DFT results

Crystal, Symmetry, System, Method, Remark, Result, observed
HfSSe, P63mc, uniaxial strain ε = -0.75% along [1-100], GW (G0W0@r²SCAN), -, calculated smallest direct gap 2.568 eV, -
C11H17NO3, P1, at 4 GPa, HSE06+D3(BJ), doubtful: the cell isn't fully relaxed, calculated band gap 5.75 eV, -
Mn2RuGa, P4/mmm, -, GGA-PBEsol, not the ground state, density of states within about 0.2 eV of the Fermi level 0.920 states/eV per atom; mean Fermi velocity 2.929 10⁵ m/s; spin polarisation near the Fermi level 28.78 %; largest spin moment on one atom 2.234 μB; magnetocrystalline anisotropy (positive for an easy axis) 0.167 meV/atom; magnetocrystalline anisotropy per volume (positive for an easy axis) 2.131 MJ/m³, -
calcium silicon nitride, P4/nmm, -, LDA, -, formation energy -1.40 eV/atom, -
silver cyanide, R3m, +0.5% (11-20) biaxial strain, LDA, doubtful: it relaxed to a cell whose proportions differ from the given one's by over 8%, volume 16.0 Å³/atom, -
TmMn2Sn2, I4/mmm, -, LDA+U, -, calculated band gap 0.00 eV, -
Mg2LaZnP3, P63/mmc, -, GGA-PBEsol, -, mean electron effective mass 0.43 m_e, -
MgMoF6, P-31c, +1.6% biaxial strain in the (0001) plane, HSE12s, -, largest spin moment on one atom 1.317 μB, -
ZnCuAl4O8, F-43m, -, AM05, -, density of states within about 0.4 eV of the Fermi level 0.259 states/eV per atom; spin polarisation near the Fermi level -63.65 %; largest spin moment on one atom 0.598 μB, -
TaNbNi, P4/nmm, in the TaNbPd lattice, WC, -, density of states within about 0.2 eV of the Fermi level 0.978 states/eV per atom, -
4H-silicon, -, -, GFN1-xTB (tight binding), -, volume 22.0 Å³/atom, Si (Fd-3m): volume = 20.02 Å³/atom (diffraction)
NiSn2, Fmmm, -, BEEF-vdW, -, density of states within about 0.4 eV of the Fermi level 0.456 states/eV per atom, -